Simulation summary

With HSE06@PBE, we obtain for antifluorite Li2S (Fm-3m) a calculated largest energy gap near the Fermi level of 4.314 eV and a calculated highest occupied to lowest unoccupied eigenvalue gap of 4.314 eV. Calculations on Zn3HgSe2Te2 (P3m1) with B3LYP yield a calculated largest energy gap near the Fermi level of 0.656 eV and a calculated highest occupied to lowest unoccupied eigenvalue gap of 0.656 eV. Calculations on BiCuSrS3 (Cmcm) with r2SCAN yield a calculated largest energy gap near the Fermi level of 1.776 eV and a calculated highest occupied to lowest unoccupied eigenvalue gap of 1.776 eV. Calculations on K2ZnTe2 (C2/c) with r2SCANh yield a calculated largest energy gap near the Fermi level of 2.940 eV and a calculated highest occupied to lowest unoccupied eigenvalue gap of 2.940 eV. In the lab, K2ZnTe2 (Ibam) shows a band gap of 3.0 eV (powder, optical). Calculations on a neutral Se vacancy (site 1 of 2) in Cd5ZnS2Se4 (P31m) (36-atom cell) with GW (G0W0 from r2SCAN) yield a calculated largest energy gap near the Fermi level of 2.369 eV and a calculated highest occupied to lowest unoccupied eigenvalue gap of 2.369 eV. With DD-RSH-CAM, we obtain for a Cl substitutional on N (site 3 of 3) in Y2C3N6 (C2/m) (8.33% Cl) a calculated largest energy gap near the Fermi level of 5.461 eV and a calculated highest occupied to lowest unoccupied eigenvalue gap of 5.461 eV. Calculations on Be26AsTe25 (R3) with MS-B86bl yield a calculated largest energy gap near the Fermi level of 1.952 eV and a calculated highest occupied to lowest unoccupied eigenvalue gap of 0.000 eV. With HSE06, we obtain for a P substitutional on Sn in stannite silver zinc tin sulfide (1 in 4) a calculated largest energy gap near the Fermi level of 1.056 eV and a calculated highest occupied to lowest unoccupied eigenvalue gap of 0.000 eV. With r2SCANh, we obtain for a neutral Ga-site vacancy (site 2 of 2) in GaInN2 (Cc) (32-atom cell) a calculated largest energy gap near the Fermi level of 0.786 eV, a calculated highest occupied to lowest unoccupied eigenvalue gap of 0.786 eV, a total magnetic moment per cell of 3 Bohr magnetons and a largest local magnetic moment (spin contribution) of 0.681 Bohr magnetons. As measured, In0.5Ga0.5N (alloy, wurtzite, P63mc) has a band gap of 1.75 eV (film, 295 K, optical absorption). Calculations on Al2GeSiO7 (Cc) with DD-r2SCANH yield a calculated largest energy gap near the Fermi level of 8.530 eV and a calculated highest occupied to lowest unoccupied eigenvalue gap of 8.530 eV. With r2SCAN, we obtain for a Sb substitutional on Se (site 2 of 5) in Cd8S3Se5 (P3m1) (1 in 15) (remark: doubtful: the moment doesn't fit the electron count, so bands are partly filled on this k-mesh) a calculated largest energy gap near the Fermi level of 0.488 eV and a calculated highest occupied to lowest unoccupied eigenvalue gap of 0.000 eV. With HSE06, we obtain for As substituting for Se in BaAg2SiSe2Te2 (C2) (1 in 8) a calculated largest energy gap near the Fermi level of 1.106 eV and a calculated highest occupied to lowest unoccupied eigenvalue gap of 0.000 eV. With HISS, we obtain for Al2InPAs2 (P3m1) a calculated largest energy gap near the Fermi level of 1.931 eV and a calculated highest occupied to lowest unoccupied eigenvalue gap of 1.931 eV. With HSE06, we obtain for VCsP2S7 (C2) a calculated largest energy gap near the Fermi level of 2.357 eV, a calculated highest occupied to lowest unoccupied eigenvalue gap of 2.357 eV and a largest local magnetic moment (spin contribution) of 1.843 Bohr magnetons. Calculations on a W substitutional on Mo in MoLa2O6 (I41/acd) (1 in 4) with r2SCAN yield a calculated largest energy gap near the Fermi level of 3.054 eV and a calculated highest occupied to lowest unoccupied eigenvalue gap of 3.054 eV. In experiments on MoLa2O6 (I41/acd), the optical gap is 3.65 eV (at an unstated temperature, by reflection spectroscopy, on a powder). Calculations on Ga5AlN6 (C222) with PBEsol yield a calculated largest energy gap near the Fermi level of 2.073 eV and a calculated highest occupied to lowest unoccupied eigenvalue gap of 2.073 eV.